Computed values

When BaSr2SnO (space group P4/mmm) is calculated with GGA-PBEsol (remark: without LO-TO splitting), the highest zone-center phonon is 247 cm⁻¹.
We ran DFT-LDA on TiNi2Zn (space group No. 123) (remark: without LO-TO splitting) and found that its highest zone-center phonon is 309 cm⁻¹.
When NbIr2 (space group No. 63) is calculated with SevenNet-0 (machine-learned potential) (remark: doubtful: it relaxed to a cell whose proportions differ from the given one's by over 8%; without LO-TO splitting), the highest zone-center phonon is 203 cm⁻¹.
We ran GGA-PBEsol on Mg3Cu4Sn (space group No. 139) (remark: without LO-TO splitting) and found that its highest zone-center phonon is 298 cm⁻¹.
We ran PBEsol+D3(BJ)-ATM on SrGeCl6 (space group No. 225) (remark: without LO-TO splitting) and found that its highest zone-center phonon is 346 cm⁻¹.
We ran PET-OMat-S (machine-learned potential) on Mn2FeZnC (space group No. 123) (remark: without LO-TO splitting) and found that its highest zone-center phonon is 708 cm⁻¹.
When MgGa2SnN4 (space group No. 25) is calculated with PET-OMAD-S (machine-learned potential) (remark: without LO-TO splitting), the highest zone-center phonon is 674 cm⁻¹.
We ran MACE-MPA-0 (machine-learned potential) on BaCaTaNbO6 (space group No. 216) (remark: without LO-TO splitting) and found that its highest zone-center phonon is 705 cm⁻¹.
When C12H16CdN2Te8 (space group No. 12) is calculated with rVV10 (remark: without LO-TO splitting), the highest zone-center phonon is 3115 cm⁻¹.
We ran r2SCAN+rVV10 on germanium carbide (space group No. 194) (-2.4% uniaxial strain along [0001]) (remark: without LO-TO splitting) and found that its highest zone-center phonon is 869 cm⁻¹.
We ran PET-OMat-S (machine-learned potential) on SmYCo (space group Immm) (remark: without LO-TO splitting) and found that its highest zone-center phonon is 196 cm⁻¹.
We ran MACE-MPA-0 (machine-learned potential) on Ga6C3N2 (space group R-3m) (remark: without LO-TO splitting) and found that its highest zone-center phonon is 560 cm⁻¹.
We ran MACE-MPA-0 (machine-learned potential) on In5NAs2Sb2 (space group No. 160) (remark: without LO-TO splitting) and found that its highest zone-center phonon is 486 cm⁻¹.
When RhCu11 (space group C2/m) is calculated with GGA-PBEsol (remark: without LO-TO splitting), the highest zone-center phonon is 267 cm⁻¹.
We ran r2SCAN+D3(BJ) on C22H18Cl2N2Pd (space group P-1) (remark: without LO-TO splitting) and found that its highest zone-center phonon is 3205 cm⁻¹.
When TaSi7C3Ge5 (space group R3m) is calculated with PET-MAD-S 1.6 (machine-learned potential) (remark: without LO-TO splitting), the highest zone-center phonon is 760 cm⁻¹.
When CO2 (alpha-CO2 (cubic), Pa-3) is measured, the highest zone-centre phonon is 2344 cm⁻¹ (film, 65 K, infrared transmission spectroscopy). We ran DFT-LDA on carbon dioxide (space group No. 136) (at 1.5 GPa) (remark: without LO-TO splitting) and found that its highest zone-center phonon is 2369 cm⁻¹.
When TaCo4Si5 (space group P4/mmm) is calculated with PET-OMat-S (machine-learned potential) (remark: without LO-TO splitting), the highest zone-center phonon is 379 cm⁻¹.
We ran MACE-MPA-0 (machine-learned potential) on ZrRuOsAl (space group No. 216) (remark: without LO-TO splitting) and found that its highest zone-center phonon is 291 cm⁻¹.
When Nb2Fe3Mo (space group No. 166) is calculated with HSE06 hybrid DFT (remark: without LO-TO splitting), the highest zone-center phonon is 320 cm⁻¹.
We ran EAM (force field) on PtNi7 (space group No. 187) (remark: without LO-TO splitting) and found that its highest zone-center phonon is 305 cm⁻¹.
When TaCoNi2 (space group No. 139) is calculated with EAM (force field) (remark: without LO-TO splitting), the highest zone-center phonon is 289 cm⁻¹.
We ran SevenNet-0 (machine-learned potential) on CaMoF6 (space group No. 166) (remark: without LO-TO splitting) and found that its highest zone-center phonon is 594 cm⁻¹.
We ran PET-OMat-S (machine-learned potential) on LaCo2GeSb (space group No. 129) (remark: without LO-TO splitting) and found that its highest zone-center phonon is 245 cm⁻¹.